Simulation summary

RuCuAl$_4$ (101) [P4/mmm, #123], 10.0 Å thick film by DFT-LDA (remark: doubtful: the k-mesh, or the interpolation on it, may be too coarse) → DOS within ~0.2 eV of E$_F$ 0.491 states/eV per atom
Ti6MoCo5 [Cmmm], (010) surface, 18.8 Å film by EAM (force field) → surface formation energy 1.62 J/m²
SrPd$_2$InSn, (100) surface slab, about 9 Å thick, orientation given in the ordered crystal's axes, with germanium in place of the outermost tin by HSEsol → DOS within ~0.2 eV of E$_F$ 0.487 states/eV per atom
CaIn6Ga [P4/mmm] by DFT (PBEsol) → DOS within ~0.4 eV of E$_F$ 0.441 states/eV per atom
Zn$_2$STe [Cm, #8], neutral S monovacancy (site 1 of 3), supercell of 36 atoms by HSE06 hybrid DFT → mean radial shift ⟨Δr⟩ of the defect's first neighbours (negative if inward) -0.136 Å, maximum host-atom displacement 0.838 Å
Rh$_2$Cu$_2$Zn$_3$ [R-3m, #166] by optPBE-vdW (remark: doubtful: it includes the strain energy of another functional's geometry) → formation energy -0.19 eV/atom
K$_2$Te$_5$ [C2/m, #12], Sb atom occupying a Te lattice site (4-fold site), site fraction 1/20 by MS0 (remark: doubtful: the moment doesn't fit the electron count, so bands are partly filled on this k-mesh) → M$_{tot}$ per cell 0.750 Bohr magnetons, largest single-site spin moment (m$_{max}$) 0.064 Bohr magnetons
pyrite-type PdS$_2$ [Pa-3, #205] by TPSS → DOS within ~0.4 eV of E$_F$ 0.594 states/eV per atom
TiV$_2$N [P4/nmm, #129] by PET-MAD-S 1.6 (machine-learned potential) → incompressibility 188 GPa
Nb$_8$CuRh$_7$ [C2/m, #12], two solute atoms far from each other by HSE06 hybrid DFT (remark: doubtful: it includes the strain energy of another functional's geometry) → pairwise interaction energy ΔE$_{int}$ (positive = repulsive) 0.083 eV
LaPdCuGa [R3m, #160] by WC (remark: doubtful: it includes the strain energy of another functional's geometry) → formation energy -0.56 eV/atom
W$_2$RhCo [I4/mmm, #139], Ru atom occupying a Co lattice site, site fraction 1/8 by r²SCAN+rVV10 → DOS within ~0.4 eV of E$_F$ 0.553 states/eV per atom
Ti$_2$Nb$_3$N$_5$ [I4/mmm, #139] by SevenNet-0 (machine-learned potential) → frequency of the lowest Γ-point optical mode (negative values denote imaginary frequencies) 66.14 cm-1
HoMn$_2$Si$_2$ [I4/mmm, #139] by DFT (PBEsol) → cell volume per atom 15.0 Å3/atom; vs experiment: volume 15.93 Å³/atom (diffraction)
CdHg2S3 [Cmc21] by DFT (PBEsol) → incompressibility 60 GPa
ZrIrGa$_2$ (001) [Cmcm, #63], 12.8 Å thick film by HSE12s (remark: doubtful) → DOS within ~0.2 eV of E$_F$ 0.213 states/eV per atom